r2SCAN meta-GGA run on Sc3GaN4 (C2/c) finished: calculated electronic band gap = 1.1 eV
PET-OMat-S (machine-learned potential) run on HfZrRuN3 (P21/m) finished: arithmetic mean of the Voigt and Reuss shear moduli = 115.5 GPa, E_Hill = 297.2 GPa, polycrystalline Poisson's ratio ν (Hill average) = 0.287, polycrystalline P-wave velocity = 6.236 km s⁻¹, speed of sound (shear waves, polycrystal) = 3.409 km s⁻¹, Debye temperature from elastic wave velocities = 501.5 K
AM05 run on Sr2ZrRuO6 (I4/m), +3.6% uniaxial strain along [100] finished: magnetization M = 0.2 μ_B/atom
GGA-PBEsol run on α-SrSi2 finished: average volume per atom = 23 Å3/atom; vs experiment: volume 23.26 Å³/atom (diffraction)